Simulation summary

| Crystal | Symmetry | System | Method | Remark | Result | expt. |
|---|---|---|---|---|---|---|
| Ge3Se2S4 | P-1 | - | r2SCAN+D3(BJ) | - | E_f -0.3 eV atom⁻¹ | - |
| Li2Fe2PAs | P4mm | - | MACE-MPA-0 (machine-learned potential) | - | compression modulus 70 GPa | - |
| WMo5N6 | C2/m | +3% uniaxial strain parallel to [001] | DFT-r2SCAN | - | density of states within about 0.4 eV of the Fermi energy 0.485 states/eV per atom; strain energy per atom 18.02 meV/atom; uniaxial tensile stress (negative in compression) 19.34 GPa | - |
| BiFe2AlO6 | R3 | (0001)-plane biaxial strain: -4.5%, cell clamped out of plane | DFT-PBE | - | magnetization M 0.0 μB per atom | - |
| KLaHf2Se6 | P4/mmm | - | DFT-PBEsol | doubtful: the gap is so narrow that the bands may be crossed or inverted | theoretical smallest direct gap 0.406 eV | - |
| MoReSe4 | P-6m2 | - | PBE+D3(BJ) | - | E_f -0.4 eV atom⁻¹ | - |
| Ti2VCN2 | C2 | ordered, space group C2 | GFN1-xTB (tight binding) | - | volume 9 Å3/atom | - |
| CsCl-type AuZn | - | - | DFT-PBE | - | E_f -0.2 eV atom⁻¹ | formation enthalpy = -0.239 eV/atom (298 K) |
| elpasolite Cs2NaYF6 | Fm-3m | - | DFT-PBE | without LO-TO splitting | highest optical phonon frequency at Γ 448 cm⁻¹ | highest zone-centre phonon = 468 cm⁻¹ |
| MnFePtAl | F-43m | - | revPBE | - | density of states within about 0.2 eV of the Fermi energy 0.571 states/eV per atom; average band velocity magnitude at EF 1.544 10⁵ m/s; near-EF spin polarization 86.03 %; largest single-site spin moment (m_max) 2.928 μB | - |
| GaAlSb2 | F-43m | - | DFT-PBEsol | doubtful: the gap is so narrow that the bands may be inverted | reciprocal of the direction-averaged inverse hole effective mass 0.065 m_0 | - |
| Ba2LaRuO6 | P-1 | -1% uniaxial strain parallel to [100] | HSE06@PBE | - | largest single-site spin moment (m_max) 1.988 μB | unstrained Ba2LaRuO6 (P-1): ordered moment = 1.96 μB (powder, for Ru, neutron diffraction) |
| SnWS3Se | P3m1 | +2% biaxial strain parallel to (0001) | r2SCAN+D3(BJ) | - | strain along the (0001) plane normal -0.790 % | - |
| B2 IrAl | - | - | DFT (LDA) | - | average band velocity magnitude at EF 4.674 10⁵ m/s | - |
| NbP | I4_1md | - | DFT-PBE | - | lowest Γ-point phonon frequency excluding acoustic modes (imaginary reported as negative) 179.4 cm⁻¹ | - |
| Al3GaSb2As2 | Pmm2 | - | SevenNet-l3i5 (machine-learned potential) | - | volume 27 Å3/atom | - |
| Sn2Si3Ge5 | C2 | - | PET-OMat-S (machine-learned potential) | - | compression modulus 58 GPa | - |
| Ba2SrTi3O9 | Amm2 | -0.5% biaxial strain in the (001) plane | SevenNet-l3i5 (machine-learned potential) | - | volume 13 Å3/atom | - |
| fluorite-type LuH2 | Fm-3m | - | DFT-r2SCAN | - | density of states within about 0.2 eV of the Fermi energy 0.180 states/eV per atom; average band velocity magnitude at EF 7.736 10⁵ m/s | - |
| MnCo3 | P-6m2 | - | MEAM (force field) | - | compression modulus 184 GPa | - |
| GeSb2SeTe3 | - | sheet, +1.2% biaxial strain in its plane | PW91 | - | theoretical band-gap energy 0.2 eV | - |
| TaWMoN3 | R3 | - | SevenNet-0 (machine-learned potential) | without LO-TO splitting | highest optical phonon frequency at Γ 446 cm⁻¹ | - |
| PtZrTiS6 | - | nanosheet, fixed HfZrTiS6 cell | DFT (LDA) | - | ionization potential 6.6 eV | - |
| LiAlSn2O6 | P4/mmm | - | SevenNet-0 (machine-learned potential) | without LO-TO splitting | highest optical phonon frequency at Γ 809 cm⁻¹ | - |